Computed values

PBEsol run on MgSiCSe (R3m) (remark: doubtful: the gap is so narrow that the bands may be inverted) finished: orientationally averaged effective hole mass (harmonic average) = 0.448 m₀
LAK run on GeTa2C2Sn (P3m1) finished: calculated VBM–CBM gap = 0.00 eV
PBE run on ErFe4Co5Ge4 (I4/mcm) finished: average volume per atom = 13.0 Å³/atom
MACE-MPA-0+D3(BJ) (machine-learned potential) run on magnesium hafnate (P4mm, #99) finished: average volume per atom = 13.9 Å³/atom
PBE run on CoNi3Si2 (P-3m1, #164) finished: density of states within about 0.2 eV of the Fermi energy = 0.562 states/eV per atom
PBEsol run on HfTa8AlC6 (P-6m2, #187) finished: E_f = -0.60 eV atom⁻¹
LAK run on W6RhPt (P4/mmm, #123), biaxially strained by +2% in the (001) plane, cell otherwise fixed finished: calculated VBM–CBM gap = 0.00 eV
PBE+D3(BJ) run on Ta3SeI7 (P63mc), at 4 GPa finished: average volume per atom = 27.3 Å³/atom
PBEsol run on Si5GeN8 (Pm) finished: min. N–1NN distance = 1.720 Å, maximum distance from N to its first-shell neighbors = 1.834 Å
LAK run on InSc2AlO6 (R3), +1.5% biaxial strain in the (0001) plane finished: calculated VBM–CBM gap = 4.40 eV
PBE run on ScGa3O6 (Cm, #8) finished: softest optical mode frequency at q = 0 (negative if unstable) = 84.97 1/cm
PET-OMat-S (machine-learned potential) run on SrAg2Si2 (I4/mmm, #139) finished: average volume per atom = 20.5 Å³/atom; vs experiment: volume = 20.11 Å³/atom (diffraction)